Within r2SCAN meta-GGA, a 2D form of Mg1 P1 Se3 is found to have an electron affinity of 3.78 eV.
Cu1 Fe1 Pd2 (No. 123) was studied in DFT (PBEsol), where its elastic constant C12 equals 107.5 GPa, its elastic constant C13 equals 168.2 GPa, its elastic constant C33 equals 231.4 GPa, its elastic constant C44 equals 107.8 GPa, its largest spin moment on one atom equals 2.996 μB and its Poisson's ratio (Hill average) equals 0.336.
Within AM05, Ge1 Mg2 N4 Ti1 (No. 31) is found to have a hole mass (harmonic mean over directions) of 1.429 m_e.
Within TM, the neutral Nᵢ defect in Nb2 S1 Se3 (No. 187) (36-atom cell) is found to have a density of states within about 0.4 eV of the Fermi level of 0.605 states/eV per atom.
Within r2SCAN meta-GGA, an Al1 C1 Cr1 Ta1(10-10) slab (No. 186) (10.3 Å film) (remark: doubtful: the reference from which the result counts may be unsound) is found to have a surface energy of 2.54 J/m2.
As1 Cs2 F5 (No. 107) was studied in SevenNet-0+D3(BJ) (machine-learned potential), where its volume equals 23.6 Å³/atom.
Fe substituting for Ir in VIr3 (Pm-3m) (8.33% Fe) was studied in PBEsol+DMFT, where its largest lasting moment of a d shell in the paramagnet equals 0.974 μB and its largest instantaneous moment of a d shell equals 2.026 μB.
Within r2SCAN meta-GGA, a Ti1 V1 Zn4(110) slab (No. 123) (3.8 Å film) (remark: doubtful) is found to have a density of states within about 0.2 eV of the Fermi level of 0.479 states/eV per atom.
The Cr_{Cu} defect in tricopper nitride (No. 221) (8.33% Cr) was studied in r2SCAN meta-GGA (remark: doubtful: differences from other cells or methods may come from unequal k-meshes, smearings or other settings), where its largest spin moment on one atom equals 3.360 μB.
Au7 In6 Sb2 (No. 164) was studied in HSE06 hybrid DFT, where its density of states within about 0.4 eV of the Fermi level equals 0.342 states/eV per atom.
Within HSE06 hybrid DFT, the (100) surface of UIr2Ge2 (P4/nmm) (6.2 Å film) (remark: not the ground state; doubtful: the result may have an error that comes from the set-up or the analysis) is found to have a largest spin moment on one atom of 2.137 μB.
Within r2SCAN+rVV10, the (010) surface of PdNi2Ge2 (Pm) (9.2 Å film) is found to have a density of states within about 0.2 eV of the Fermi level of 0.531 states/eV per atom.
Within PET-MAD-S 1.6 (machine-learned potential), an argentous fluoride(10-10) slab (No. 194) (7.9 Å film) is found to have a surface energy of 0.42 J/m2.
Within r2SCAN meta-GGA, As1 Ba2 Mg1 Sb1 (No. 36) is found to have a hole mass (harmonic mean over directions) of 0.374 m_e.
The In_{Sn} defect in Cd3 Se4 Sn1 (No. 121) (1 in 4) was studied in r2SCAN meta-GGA, where its lattice constant a equals 6.276 Å, its lattice constant c equals 12.51 Å, its mean distance from the doped site to its 4 nearest neighbours equals 2.745 Å and its change in volume per atom equals -0.770 %.
The (001) surface of Cs2PuO2Cl4 (C2/m) (11.8 Å film) was studied in DFT (PBEsol), where its mean distance to the nearest neighbour equals 2.502 Å, its distance between the film's outermost nuclei equals 8.942 Å and its shortest distance between two atoms equals 1.754 Å.
Within PET-OMat-S (machine-learned potential), an Ir4 Ni1(100) slab (No. 87) (6.0 Å film) is found to have a surface energy of 3.14 J/m2.
Within r2SCAN+SOC, the P_{Te} defect in Ir1 Sc6 Te2 (No. 157) (1 in 12) is found to have a density of states within about 0.4 eV of the Fermi level of 0.863 states/eV per atom.
A 2D form of S1 Sb4 Se1 Te4 (No. 8) (1 layer) was studied in HSE06@PBE, where its calculated smallest direct gap equals 1.201 eV.
Within r2SCAN+D3(BJ)+SOC, tungsten dinitride (No. 181) (remark: doubtful: it includes the strain energy of another functional's geometry) is found to have a formation energy of -0.26 eV/atom.
The Pb_{Ga} defect in Ga1 In1 Li2 S4 (No. 82) (1 in 4) was studied in RS-DDH (remark: doubtful), where its net spin moment of the cell equals 0.500 μB and its largest spin moment on one atom equals 0.080 μB.
The neutral N_{C} defect in C1 Mo1 N2 Nb2 (No. 156) (24-atom cell) was studied in WC, where its density of states within about 0.4 eV of the Fermi level equals 0.186 states/eV per atom.
Within HSE06 hybrid DFT, a Co1 Ir8(100) slab (No. 139) (4.0 Å film) is found to have a work function of 4.79 eV.
Within DFT-LDA, an Al1 Pb2 Ti5(100) slab (No. 140) (10.6 Å film) is found to have a work function of 4.41 eV.
Within HSE06 hybrid DFT, Ta5Mn4Fe (P4/mmm) is found to have a magnetic moment of 0.11 μB/atom.
The (001) surface of wolframite-type MgWO4 (P2/c) (7.4 Å film) was studied in LAK, where its calculated band gap equals 3.21 eV. When bulk MgWO4 (wolframite, monoclinic, P2/c) is measured, the band gap is 4.06 eV.
The B_{C} defect (site 2 of 4) in C7 Nb2 W5 (No. 187) (4.76% B) was studied in r2SCAN meta-GGA, where its density of states within about 0.4 eV of the Fermi level equals 0.386 states/eV per atom.
Co1 I10 Y6 (No. 2) was studied in r2SCAN+rVV10, where its largest spin moment on one atom equals 0.489 μB.
Within r2SCAN meta-GGA, the Bi_{Sn} defect (site 3 of 3) in Ru5 Sn7 (No. 107) (4.76% Bi) is found to have a lattice constant a of 8.604 Å, a lattice constant c of 6.379 Å, a mean distance from the doped site to its 5 nearest neighbours of 2.755 Å and a change in volume per atom of 0.549 %.
Within HSE06 hybrid DFT, Cu1 Ir4 P3 Y2 (No. 115) is found to have a density of states within about 0.4 eV of the Fermi level of 0.221 states/eV per atom.
Within r2SCAN meta-GGA, Cd6Te3S2Se (Cm) is found to have an electron effective mass of 0.11 m_e.
Within HSE06 hybrid DFT, Ba1 Mn1 O7 P2 (No. 2) is found to have a volume of 13.5 Å³/atom.